Calculations on La2YAl3O9 (Cmmm) with DFT-r2SCAN yield a lattice constant a of 5.307 Å, a lattice constant b of 15.91 Å, a lattice constant c of 3.749 Å, a density of 6.208 g/cm³ and a mean distance to the nearest neighbour of 2.022 Å. With DFT (LDA), we obtain for Zr3Si5C8 (P-4) a lattice constant a of 4.646 Å, a lattice constant c of 8.943 Å, a density of 4.388 g/cm³, a mean distance to the nearest neighbour of 1.939 Å, a shortest distance from C to its first shell of neighbours of 1.883 Å and a longest distance from C to its first shell of neighbours of 2.148 Å. With DFT-PBE, we obtain for Ti2CN (P3m1) (under uniaxial strain of -1.2% in the [0001] direction) a lattice constant a of 3.044 Å, a lattice constant c of 14.70 Å, a density of 5.139 g/cm³, a mean distance to the nearest neighbour of 2.129 Å, a shortest distance from Ti to its first shell of neighbours of 2.115 Å and a longest distance from Ti to its first shell of neighbours of 2.170 Å. Calculations on Mg7SiN6 (Ibam) (-0.8% equibiaxial strain in (001)) with DFT-PBE yield a lattice constant a of 5.446 Å, a lattice constant b of 10.20 Å, a lattice constant c of 11.59 Å, a density of 2.915 g/cm³, a mean distance to the nearest neighbour of 1.980 Å and a shortest distance from N to its first shell of neighbours of 1.760 Å. With DFT-PBE, we obtain for a two-dimensional structure of GeBiSbTe4 a lattice constant a of 4.308 Å, a mean distance to the nearest neighbour of 3.010 Å and a height between the outermost atoms of 11.26 Å. With DFT-PBE, we obtain for Ni2ErB2 (C2/c) a lattice constant a of 8.362 Å, a lattice constant b of 5.197 Å, a lattice constant c of 6.861 Å and a β of the conventional cell of 126.9 °. Calculations on Hf2LaNaO6 (Fm-3m) (pressurized to 12 GPa) with DFT-PBE yield a lattice constant a of 8.068 Å, a density of 7.778 g/cm³, a mean distance to the nearest neighbour of 2.184 Å and a mean distance from the Hf site to its 6 nearest neighbours of 2.017 Å. Calculations on Nb5TaN6 (P-62m) (+1.6% equibiaxial strain in (0001)) with DFT-PBEsol yield a lattice constant a of 5.200 Å, a lattice constant c of 5.465 Å, a density of 9.467 g/cm³, a mean distance to the nearest neighbour of 2.198 Å, a shortest distance from Ta to its first shell of neighbours of 2.191 Å and a longest distance from Ta to its first shell of neighbours of 2.191 Å. Calculations on Pd2NiBi (Pmma) with DFT-PBE yield a lattice constant a of 9.289 Å, a lattice constant b of 5.845 Å and a lattice constant c of 4.924 Å. With DFT-r2SCAN, we obtain for ordered Cd0.1Zn0.9 (Amm2) a lattice constant a of 4.445 Å, a lattice constant b of 2.777 Å, a lattice constant c of 24.24 Å, a density of 7.778 g/cm³, a mean distance to the nearest neighbour of 2.708 Å and a shortest distance from Cd to its first shell of neighbours of 2.777 Å. Calculations on Ga7PAs6 (R3m) (-3.6% equibiaxial strain in (0001)) with DFT-PBE yield a lattice constant a of 3.895 Å, a lattice constant c of 70.37 Å, a density of 5.220 g/cm³, a mean distance to the nearest neighbour of 2.414 Å, a shortest distance from Ga to its first shell of neighbours of 2.382 Å and a longest distance from Ga to its first shell of neighbours of 2.483 Å. With DFT (LDA), we obtain for WGeSi (Cm) (+3% uniaxial strain along [010]) a lattice constant a of 12.09 Å, a lattice constant b of 4.715 Å, a lattice constant c of 4.563 Å, a density of 11.10 g/cm³, a mean distance to the nearest neighbour of 2.584 Å and a shortest distance from W to its first shell of neighbours of 2.544 Å. With DFT-PBEsol, we obtain for AgMo (Cmmm) a lattice constant a of 3.412 Å, a lattice constant b of 4.009 Å, a lattice constant c of 4.605 Å, a density of 10.74 g/cm³, a mean distance to the nearest neighbour of 2.632 Å and a shortest distance from Ag to its first shell of neighbours of 2.632 Å. Calculations on In2ZnSiO6 (I4/m) with DFT (LDA) yield a lattice constant a of 5.323 Å, a lattice constant c of 7.066 Å, a density of 6.952 g/cm³ and a mean distance to the nearest neighbour of 1.852 Å. With DFT-PBEsol, we obtain for cubic perovskite AlBiO3 (pressurized to 6 GPa) a lattice constant a of 3.720 Å, a density of 9.163 g/cm³, a mean distance to the nearest neighbour of 2.014 Å, a shortest distance from Bi to its first shell of neighbours of 2.630 Å, a longest distance from Bi to its first shell of neighbours of 2.630 Å and a change in volume of -2.719 %. In experiments on AlBiO3 (perovskite, R3c) at ambient pressure, the density is 8.201 g/cm³ (from unit-cell volume). Calculations on ordered In0.5Al0.5As0.5Sb0.5 (R3m) (-1.2% equibiaxial strain in (0001)) with DFT-PBE yield a lattice constant a of 4.344 Å, a lattice constant c of 21.54 Å, a density of 4.790 g/cm³, a mean distance to the nearest neighbour of 2.575 Å, a shortest distance from Al to its first shell of neighbours of 2.477 Å and a longest distance from Al to its first shell of neighbours of 2.673 Å. With DFT (LDA), we obtain for MoW2VSi8 (P4/mmm) a lattice constant a of 3.162 Å, a lattice constant c of 15.53 Å, a density of 7.902 g/cm³ and a mean distance to the nearest neighbour of 2.547 Å. Calculations on ordered InP0.8As0.2 (Imm2) (under uniaxial strain of -1.5% in the [010] direction) with DFT-PBE yield a lattice constant a of 4.248 Å, a lattice constant b of 20.91 Å, a lattice constant c of 6.046 Å, a density of 4.779 g/cm³, a mean distance to the nearest neighbour of 2.579 Å and a shortest distance from P to its first shell of neighbours of 2.569 Å. With DFT-PBE, we obtain for Nb3MoRu5Co3 (Pmm2) a lattice constant a of 3.754 Å, a lattice constant b of 3.838 Å, a lattice constant c of 11.74 Å, a density of 10.38 g/cm³, a mean distance to the nearest neighbour of 2.643 Å and a shortest distance from Nb to its first shell of neighbours of 2.573 Å. With DFT-PBEsol, we obtain for 14H-SiC (P3m1) (-1.6% biaxial strain in the (0001) plane) a lattice constant a of 3.035 Å, a lattice constant c of 35.44 Å, a density of 3.297 g/cm³, a mean distance to the nearest neighbour of 1.867 Å, a shortest distance from Si to its first shell of neighbours of 1.866 Å and a longest distance from Si to its first shell of neighbours of 1.892 Å. Experiment gives unstrained SiC (P3m1) a = 3.08, c = 35.277 Å (diffraction). Experiment gives unstrained SiC (α, P63mc) a density of 3.18 g/cm³ (single crystal, whisker). With DFT-PBEsol, we obtain for Mn2Fe2Co10NiPd (I4/mmm) (+2% biaxial strain in the (001) plane) a lattice constant a of 5.085 Å, a lattice constant c of 13.57 Å, a density of 9.239 g/cm³, a mean distance to the nearest neighbour of 2.452 Å, a shortest distance from Mn to its first shell of neighbours of 2.434 Å and a longest distance from Mn to its first shell of neighbours of 2.543 Å. Calculations on ordered Sn0.5Ge0.5O2 (P2_1/c) (+3% equibiaxial strain in (001)) with DFT-PBE yield a lattice constant a of 5.707 Å, a lattice constant b of 4.834 Å, a lattice constant c of 5.510 Å, a density of 6.104 g/cm³, a mean distance to the nearest neighbour of 1.938 Å and a shortest distance from Sn to its first shell of neighbours of 2.052 Å. Calculations on Ti2NbHfSi4 (Pmmm) with DFT-PBEsol yield a lattice constant a of 3.618 Å, a lattice constant b of 4.443 Å, a lattice constant c of 7.569 Å, a density of 6.543 g/cm³, a mean distance to the nearest neighbour of 2.591 Å and a shortest distance from Si to its first shell of neighbours of 2.555 Å. With PBE+D3(BJ), we obtain for ordered GaTe0.25Se0.25S0.5 (P3m1) a lattice constant a of 3.777 Å, a lattice constant c of 15.73 Å, a density of 4.697 g/cm³, a mean distance to the nearest neighbour of 2.450 Å, a shortest distance from S to its first shell of neighbours of 2.402 Å and a longest distance from S to its first shell of neighbours of 2.405 Å.